Computed values

BaNiBr6 (R-3m); DFT (r2SCAN); mean atomic volume 29.4 A^3/atom
antiperovskite AlSc$_{3}$C (Pm-3m); DFT (r2SCAN); mean atomic volume 18.3 A^3/atom
Ni$_{3}$Mo$_{2}$NbTi$_{6}$ (Cmmm); HISS; mean atomic volume 14.7 A^3/atom
Pd$_{2}$RhSc (P4/mmm); DFT (r2SCAN); mean atomic volume 15.4 A^3/atom
TiZrSi (I4/mmm); hybrid DFT (HSE06); mean atomic volume 17.4 A^3/atom
SnInTe$_{3}$ (P-31m); rVV10; mean atomic volume 35.5 A^3/atom
K2TaRuO6 (Fm-3m); DFT (PBEsol) (remark: not the ground state; doubtful: the cells may be in different spin or electronic states, so their differences needn't come from the stated change); mean atomic volume 12.1 A^3/atom
ZrOHI (R-3m), at 4 GPa; HSE06+D3(BJ); mean atomic volume 14.2 A^3/atom
Sr2IrPtN2 (Pmmm); hybrid DFT (HSE06); mean atomic volume 18.6 A^3/atom
Nb$_{4}$WTa (Cmmm); DFT (r2SCAN); mean atomic volume 17.6 A^3/atom
ZrScY (P3m1); DFT (PBEsol); mean atomic volume 25.1 A^3/atom
Al$_{4}$NP$_{2}$As (Pmm2), -1% uniaxial strain along [001]; GFN1-xTB (tight binding); mean atomic volume 18.8 A^3/atom
ordered Sn$_{1.5}$GeSi$_{0.5}$N$_{4}$ (R3m); DFT (PBEsol); mean atomic volume 11.2 A^3/atom
ZrMoP (P-62m); rMS-RPBEl; mean atomic volume 15.9 A^3/atom
Bi$_{2}$Ga$_{3}$CuSe$_{2}$ (P-4m2); r2SCAN+D4; mean atomic volume 26.5 A^3/atom
SnInAu$_{2}$Sb$_{2}$ (R3m); DFT (PBEsol); mean atomic volume 24.9 A^3/atom
In$_{3}$Rh$_{2}$La (P6/mmm); r2SCAN+SOC; mean atomic volume 21.6 A^3/atom
WTi2Ru5 (Fmm2); DFT (PBEsol); mean atomic volume 14.1 A^3/atom
MgIn2Se4 (Fd-3m); DFT (PBEsol); mean atomic volume 25.7 A^3/atom
ordered Sn$_{0.375}$Si$_{0.625}$ (R3m), at 2 GPa; hybrid DFT (HSE06); mean atomic volume 24.6 A^3/atom
ordered AgIn$_{0.5}$Ga$_{0.5}$Se$_{2}$ (I-42m); DFT (PBEsol); mean atomic volume 25.8 A^3/atom
Pd$_{3}$Zr (Pm-3m); WC; mean atomic volume 15.7 A^3/atom; vs experiment: Pd3Zr (P63/mmc): volume 15.74 Å³/atom (diffraction)
ordered Ge$_{0.125}$Si$_{0.875}$ (I-42m), +2% biaxial strain in the (001) plane; Tersoff (force field); mean atomic volume 20.7 A^3/atom
moncheite (platinum ditelluride), -1.6% biaxial strain in the (0001) plane; DFT (PBEsol) (remark: doubtful: it relaxed to a cell whose proportions differ from the given one's by over 8%); mean atomic volume 23.9 A^3/atom; vs experiment: unstrained PtTe2 (P-3m1): volume 24.43 Å³/atom (diffraction)
Ba2TaO4 (I4/mmm), at 2 GPa; MACE-MPA-0 (machine-learned potential); mean atomic volume 16.5 A^3/atom
CuAuRb$_{2}$Se$_{2}$ (C2/m); DFT (r2SCAN); mean atomic volume 34.3 A^3/atom
ordered Cd$_{0.25}$Hg$_{0.75}$S$_{0.75}$Te$_{0.25}$ (R3m); vdW-DF3-opt1; mean atomic volume 27.9 A^3/atom
Ti3GeO8 (C2/m); PET-MAD-S 1.6 (machine-learned potential); mean atomic volume 10.1 A^3/atom
NiCo$_{3}$Si$_{4}$ (R3); DFT (PBEsol); mean atomic volume 10.7 A^3/atom
TaNbV10 (C2/m); DFT (PBEsol); mean atomic volume 13.8 A^3/atom
ordered BeSe$_{0.5}$Te$_{0.5}$ (I-42d), +1.5% biaxial strain in the (100) plane; DFT (PBEsol); mean atomic volume 19.7 A^3/atom
aluminum orthoniobate (I-4m2), -1% biaxial strain in the (001) plane; SCAN; mean atomic volume 11.3 A^3/atom